Within HSE06, Ba2LaRuO6 in R-3 (remark: not the ground state) is found to have a mean atomic volume of 15.5 Å^3/atom. Experimentally, Ba2LaRuO6 (P-1) has a volume of 15.59 Å³/atom (diffraction).
Within r2SCAN+rVV10, CoI3 in R-3 is found to have a mean atomic volume of 31.0 Å^3/atom.
PtMo in No. 187 was studied in r2SCAN, where its mean atomic volume equals 15.2 Å^3/atom.
Within PET-OMAD-S (machine-learned potential), CsI2 in C2/m (-1% biaxial strain in the (100) plane) is found to have a mean atomic volume of 50.6 Å^3/atom.